{"compound": "Be5Se3F10", "space_group": "R-3", "method": "HSE06", "theoretical band gap [eV]": 3.59}
{"compound": "BiAsO3", "space_group": "P21/c", "method": "HSE06", "theoretical band gap [eV]": 3.72}
{"compound": "MgZrN2", "space_group": "R-3m", "method": "r2SCANh", "theoretical band gap [eV]": 2.08}
{"compound": "HgBeF4", "space_group": "I4_1/a", "method": "HSE06", "theoretical band gap [eV]": 4.74}
{"compound": "GeO2", "space_group": "I4/m", "method": "r2SCAN", "theoretical band gap [eV]": 3.18, "experimental value": "GeO2 (rutile, P42/mnm): band gap = 4.68 eV (10 K, optical absorption)"}
{"compound": "Y2Mo3O12", "space_group": "Pbcn", "method": "r2SCAN", "theoretical band gap [eV]": 4.56, "experimental value": "Y2Mo3O12 (phase not stated): optical gap = 4.1 eV (undoped, sol-gel sample, absorbs water, optical absorption)"}
{"compound": "MgIn2Te4", "space_group": "Pmn2_1", "method": "HSE06", "theoretical band gap [eV]": 1.64}
{"compound": "Ca2OSe", "space_group": "Pmmm", "method": "HSEsol", "theoretical band gap [eV]": 2.81}